formula, symmetry, system, theory, remark, result, experimental value
tetragonal Al2GaMn2Si, "P4mm, #99", -, PET-OMat-S (machine-learned potential), -, shear modulus (VRH average) 60.45 GPa; VRH Young's modulus 155.5 GPa; elastic stiffness constant C11 183.2 GPa; elastic stiffness constant C12 106.7 GPa; elastic stiffness constant C13 63.32 GPa; elastic stiffness constant C33 260.0 GPa, -
trigonal Mo2S3Se, "P3m1, #156", under uniaxial strain of +3.6% in the [1-100] direction, LDA, -, calculated bandgap energy 0.51 eV, "Mo2S3Se (alloy, P63/mmc): optical gap = 1.79 eV (1 layer, photoluminescence)"
PbVO3, P4mm, "+1.6% biaxial strain in the (110) plane, other dimensions held", PBEsol, -, D(E) averaged from about 0.2 eV below to about 0.2 eV above E_F 0.326 states/eV per atom; DOS spin polarization near E_F 99.98 %; maximum atom-resolved spin moment 0.966 μ_B; strain energy 2.554 meV/atom; mean in-plane stress σ_∥ (positive = tensile) 2.538 GPa, -
rock-salt CsF, "Fm-3m, #225", "(001) biaxial strain, ε = +3%", PBEsol+D3, -, volume 27.1 Å^3/atom, unstrained CsF (Fm-3m): volume = 27.11 Å³/atom (diffraction)
tetragonal HNNi2, "P-4m2, #115", under 8 GPa pressure, PBEsol, -, unit-cell edge length a 2.582 Å; unit-cell parameter c 4.649 Å; theoretical density 7.093 g/cm³; average nearest-neighbour interatomic distance 1.703 Å; minimum distance from Ni to its nearest neighbors 1.667 Å; maximum distance from Ni to its first-shell neighbors 1.811 Å, -
zinc-blende GeSi, -, "(110) biaxial strain, ε = +2.4%", PBEsol, -, strain energy 13.62 meV/atom; mean in-plane stress σ_∥ (positive = tensile) 4.233 GPa, -
rock-salt InSb, Fm-3m, +1% uniaxial strain along [111], PET-MAD-S 1.6 (machine-learned potential), -, "strain energy 0.378 meV/atom; uniaxial stress (+ tensile, − compressive) 0.443 GPa", -
hexagonal B2NP, "P-6m2, #187", -, LDA, without LO-TO splitting, ω_max(Γ) 1359 cm-1, -
rhombohedral AlO3Sc, "R32, #155", under 8 GPa pressure, PBEsol, -, ΔV/V_0 -3.488 %, -
trigonal C4NbSi3, "P3m1, #156", -, r²SCAN, -, volume 11.4 Å^3/atom, -
orthorhombic As2B3GaN2, "Pmm2, #25", -, r²SCAN, -, hole conductivity effective mass (directional harmonic mean) 0.363 mₑ, -
rhombohedral Ga2GeTe4, "R3m, #160", "(0001) biaxial strain, ε = +1.6%", rev-vdW-DF2, -, D(E) averaged from about 0.2 eV below to about 0.2 eV above E_F 0.292 states/eV per atom; strain energy 3.656 meV/atom; mean in-plane stress σ_∥ (positive = tensile) 1.292 GPa, -
tetragonal O3W, "P4/nmm, #129", -, PBE, -, volume 14.3 Å^3/atom, volume = 13.83 Å³/atom (diffraction)
trigonal Mo2SSe2Te, "P3m1, #156", "(0001) biaxial strain, ε = +0.5%", rev-vdW-DF2, -, hole conductivity effective mass (directional harmonic mean) 0.988 mₑ; strain energy 0.591 meV/atom; mean in-plane stress σ_∥ (positive = tensile) 1.032 GPa, -
orthorhombic IrRh, "Pmm2, #25", -, r²SCAN, doubtful, relative energy vs. Pmmm ordering -10.37 meV/atom, -
cubic CrPrSe3, "Pm-3m, #221", -, PBEsol, -, net magnetic moment μ 0.00 μB/atom, -
RhAl, P63/mmc, -, PBE, -, volume 14.4 Å^3/atom, -
Sr2ZrNbO6, I4/m, +1.2% biaxial strain in the (100) plane, PBEsol, -, D(E) averaged from about 0.2 eV below to about 0.2 eV above E_F 0.247 states/eV per atom, -
CdLu2S4 thiospinel, -, -, HSE06@PBE, -, calculated E_g (direct) 2.169 eV, "band gap = 2.5 eV (powder, 300 K, optical)"
TaN, P-62m, +1.5% biaxial strain in the (10-10) plane, PBE, -, D(E) averaged from about 0.2 eV below to about 0.2 eV above E_F 0.104 states/eV per atom; strain energy 9.713 meV/atom; mean in-plane stress σ_∥ (positive = tensile) 8.907 GPa, -
TiMo, Cmmm, -, PBEsol, -, volume 15.4 Å^3/atom, -
Zr2FePt3, R-3m, -, optB88-vdW, doubtful, calculated bandgap energy 0.00 eV, -
orthorhombic Al2GaN3, "Cmc2_1, #36", "(001) biaxial strain, ε = -1.6%", HSE06@PBE, -, calculated E_g (direct) 4.833 eV, "Al2GaN3 (alloy, P63mc): band gap = 4.87 eV (film, optical transmittance and reflectance)"
orthorhombic tridymite (O2Si), "C222_1, #20", "(100) biaxial strain, ε = +3%", PBE, -, maximum distance from Si to its first-shell neighbors 1.630 Å, -